Sc2GeS in R-3m was studied in vdW-DF3-opt1, where its volume equals 18.7 Å³/atom.
Mn₄Pd₃Cu in P4/mmm was studied in HISS (remark: not the ground state), where its volume equals 15.5 Å³/atom.
La₂Ga₂Te₃Se in Pm was studied in PET-OMat-S (machine-learned potential), where its volume equals 28.5 Å³/atom.
Fe₂Co in Fd3̄m was studied in r²SCAN (remark: doubtful), where its volume equals 12.1 Å³/atom.
Within r2SCAN+rVV10, ordered NiTe₀.₂₅S₀.₇₅ in Pm (ε_[100] = +1.5%, uniaxial) is found to have a volume of 17.2 Å³/atom.
ordered CdSe₀.₂Te₀.₈ in Imm2 was studied in PBEsol+D3(BJ), where its volume equals 32.3 Å³/atom.
Zn3In2O6 in R3m (+3% biaxial strain in the (0001) plane) was studied in PET-OMAD-S (machine-learned potential), where its volume equals 13.1 Å³/atom.
LiBaAgVSe4 in I-4 was studied in r²SCAN, where its volume equals 26.2 Å³/atom.
Within mBEEF, NaPdO₆Br in P312 is found to have a volume of 12.2 Å³/atom.
AlN in P42/mnm (-3% uniaxial strain along [110]) was studied in MEAM (force field) (remark: doubtful: it relaxed to a cell whose proportions differ from the given one's by over 8%), where its volume equals 10.7 Å³/atom. Measurements on unstrained AlN (P63mc) find a volume of 10.43 Å³/atom (diffraction).
Within r²SCAN, cubic CdS in F4̄3m (+3% biaxial strain parallel to (111)) is found to have a volume of 26.3 Å³/atom. Measurements on unstrained CdS (F-43m) find a volume of 24.81 Å³/atom (diffraction).
Within r²SCAN, SrTlO₆I in P312 is found to have a volume of 15.3 Å³/atom.
ZnGeAs₂ in R3m was studied in PET-MAD-S 1.6 (machine-learned potential), where its volume equals 22.8 Å³/atom. In the lab, ZnGeAs2 (I-42d) shows a volume of 22.40 Å³/atom (diffraction).
CdHg2S3 in Cmc21 was studied in MACE-MPA-0+D3(BJ) (machine-learned potential), where its volume equals 25.8 Å³/atom.
Within GGA-PBEsol, NbVO₅ in Ama2 is found to have a volume of 20.3 Å³/atom.
Ag₂Al₂Se₂TeS in P1 (under 4 GPa) was studied in mBEEF, where its volume equals 23.6 Å³/atom.
ordered Ge₀.₁₂₅Si₀.₈₇₅ in Pmm2 was studied in LDA, where its volume equals 20.1 Å³/atom.
Within PET-MAD-S 1.6+D3(BJ) (machine-learned potential), CsPb₂F₅ in I4/mmm (ε_[100] = +1.6%, uniaxial) is found to have a volume of 19.2 Å³/atom.
Within PET-OMat-S (machine-learned potential), BaCu2In in R-3m is found to have a volume of 25.3 Å³/atom.
Zn₂HgBiI₃ in Pm was studied in r2SCAN+SOC, where its volume equals 39.7 Å³/atom.
Within MACE-MPA-0 (machine-learned potential), Sr2Ga3Al in P-6m2 is found to have a volume of 26.4 Å³/atom.
Within r²SCAN, MgLaAg₂Zn₂ in P3̄m1 is found to have a volume of 20.9 Å³/atom.
Within r²SCAN, FeRhCoSi in F4̄3m (ε_[001] = +1%, uniaxial) is found to have a volume of 12.2 Å³/atom.
CdI2-type HfSe₂ was studied in rVV10, where its volume equals 25.8 Å³/atom.